According to r2SCAN+SOC, Ti6InGaSe in F-43m has a formation energy of -0.38 eV per atom. At the HSE06 level, BeSe2 in Pa-3 shows a formation energy of -0.35 eV per atom. According to PET-OMAD-S (machine-learned potential), Nb4GaGe in P4/mcc has a formation energy of -0.37 eV per atom. At the r2SCAN+SOC level, AuBi2As in R3m (remark: doubtful: it includes the strain energy of another functional's geometry) shows a formation energy of 0.15 eV per atom. At the HSE06 level, NiGeP3 in Cc (remark: doubtful: it includes the strain energy of another functional's geometry) shows a formation energy of -0.22 eV per atom. According to vdW-DF-cx, α-Zn3P2 in P4_2/nmc (remark: doubtful: it includes the strain energy of another functional's geometry) has a formation energy of -0.15 eV per atom. In the lab, Zn3P2 (P42/nmc) shows a formation enthalpy of -173 kJ/mol (give or take 0.022, from black phosphorus, at 298 K, from electromotive forces of galvanic cells). At the PET-OMAD-S (machine-learned potential) level, Zr5TiSn2 in Pm shows a formation energy of -0.38 eV per atom. According to r2SCAN, Cd2Mg5ZnTe8 in Amm2 has a formation energy of -0.87 eV per atom. At the PET-OMat-S (machine-learned potential) level, HfTa4Ir5 in P4/mmm shows a formation energy of -0.63 eV per atom. At the HSE06 level, WCo8 in I4/mmm shows a formation energy of 0.00 eV per atom. At the PBEsol level, Fe4CoPt2Ni in P4mm shows a formation energy of -0.08 eV per atom. At the r2SCAN+rVV10 level, a freestanding sheet of SnGeSSe in P2_1/m (layer number N = 1) shows a formation energy of -0.32 eV per atom. At the r2SCAN level, HfMoSb in I4/mmm shows a formation energy of -0.37 eV per atom. At the PBEsol level, NaSr2Pb2B3N6 in Fmmm shows a formation energy of -0.61 eV per atom. According to r2SCAN, HfCoGe in P-62m has a formation energy of -0.63 eV per atom. According to r2SCAN, Ir4Sb4Te3S in R3 has a formation energy of -0.48 eV per atom. At the r2SCAN+rVV10+SOC level, a sheet of BiAs3S6 in P21/m (1 layer) (remark: doubtful: it includes the strain energy of another functional's geometry) shows a formation energy of -0.16 eV per atom. At the PET-OMat-S (machine-learned potential) level, FeCo5Ni6 in Immm shows a formation energy of -0.02 eV per atom. At the HSE06 level, Hf2Zr4GaSb2 in Amm2 shows a formation energy of -0.75 eV per atom. At the MACE-MPA-0+D3(BJ) (machine-learned potential) level, rutile HfO2 in P4_2/mnm shows a formation energy of -3.76 eV per atom. Experiment gives HfO2 (phase not stated) a formation enthalpy of -1120 kJ/mol, or -3.87 eV/atom (298 K). At the HSE06 level, CdZn4SeTe4 in R3m shows a formation energy of -0.63 eV per atom. At the MACE-MPA-0 (machine-learned potential) level, NiAu4Cu5 in P4/mmm shows a formation energy of -0.02 eV per atom. At the MACE-MPA-0 (machine-learned potential) level, Ti2MoAu in P4/mmm shows a formation energy of -0.36 eV per atom. According to MACE-MPA-0 (machine-learned potential), YbHg3 in P6_3/mmc has a formation energy of -0.46 eV per atom. According to PBEsol, Au5CuNi3 in Fmm2 has a formation energy of 0.05 eV per atom. According to PBEsol, Co2NiAl in I-4m2 has a formation energy of -0.28 eV per atom. According to HSE06, TaW2Mo2 in R-3m (remark: doubtful: it includes the strain energy of another functional's geometry) has a formation energy of -0.07 eV per atom. At the PBEsol level, Ta7NbN6 in C2/m shows a formation energy of -1.11 eV per atom. According to MACE-MPA-0 (machine-learned potential), Ti6Ga2As in P-62m has a formation energy of -0.53 eV per atom. According to PBEsol, Na2LiMoO3F3 in R3 has a formation energy of -2.48 eV per atom. According to PET-MAD-S 1.6 (machine-learned potential), ZrTa2 in P63/mmc has a formation energy of -0.06 eV per atom. According to PBEsol, MgLa2Y in I-4m2 has a formation energy of 0.01 eV per atom.